- TiMo4 [R-3m]: DFT-r2SCAN lowest optical phonon at the zone centre (negative if imaginary) 205.1 cm⁻¹
- Lu<sub>2</sub>Se<sub>3</sub> (lutetium selenide) [C2/c, No. 15]: DFT-r2SCAN computed band gap 1.62 eV
- InNiF6 [R-3], -1.5% uniaxial strain along [0001]: PBEsol+DMFT largest lasting moment of a d shell in the paramagnet 2.811 μB, largest instantaneous moment of a d shell 2.841 μB
- Ag10PtAu [Fmmm], +3% biaxial strain in the (100) plane: DFT-r2SCAN (remark: doubtful) energy relative to the unstrained cell 15.71 meV/atom
- MgGeP<sub>2</sub> [I-42d, No. 122]: DFT-PBEsol volume 21.9 Å³/atom
- Mg5ZnSSe2Te3 [Pm]: DFT-PBEsol volume 28.0 Å³/atom
- wurtzite BeO [P6<sub>3</sub>mc, No. 186], -1% uniaxial strain along [1-100]: Tersoff (force field) volume 7.4 Å³/atom [experimental value: unstrained BeO (P63mc): volume 6.90 Å³/atom (diffraction)]
- GaAl<sub>3</sub>As<sub>3</sub>Sb [Pmm2, No. 25]: PET-MAD-S 1.6 (machine-learned potential) lowest optical phonon at the zone centre (negative if imaginary) 64.36 cm⁻¹, mean lattice thermal conductivity at 300 K 32.39 W/(m K), mean lattice thermal conductivity at 300 K with a single isotope of each element 32.92 W/(m K)
- SnPb2SSe2 [P-3m1]: PET-OMAD-S (machine-learned potential) (remark: without LO-TO splitting) highest zone-center phonon 187 cm-1
- Y2VAsO8 [I-4m2]: DFT (LDA) computed band gap 3.48 eV
- MoB4 [P63/mmc]: DFT-r2SCAN density 5.608 g/cm³, mean distance to the nearest neighbour 1.820 Å, lattice constant a 2.947 Å, lattice constant c 10.96 Å, mean distance from the Mo site to its 8 nearest neighbours 2.272 Å [experimental value: density 6.176 g/cm³]
- BaSrO<sub>2</sub> (barium strontium oxide) [P4/mmm, No. 123]: DFT-PBEsol highest zone-centre vibration of the computed cell 274.0 cm⁻¹
- KBeSb (potassium beryllium antimonide) [P-6m2, No. 187]: DFT-HSE06 computed smallest direct gap 1.824 eV, hole mass (harmonic mean over directions) 0.301 m_e
- Rb2NaCaF6 [Fm-3m]: DFT-r2SCAN (remark: doubtful: the average over energy may be far from the value at the Fermi level itself, and can even change the other way) density of states within about 0.2 eV of the Fermi level 2.053 states/eV per atom
- ZnTe (zinc telluride), -1.6% uniaxial strain along [111]: DFT-PBEsol volume 27.7 Å³/atom [experimental value: unstrained ZnTe (F-43m): volume 28.08 Å³/atom (diffraction)]
- Pb<sub>2</sub>AlNbO<sub>6</sub> (lead aluminum niobium oxide) [Fm-3m, No. 225]: mBJ hole mass (harmonic mean over directions) 0.520 m_e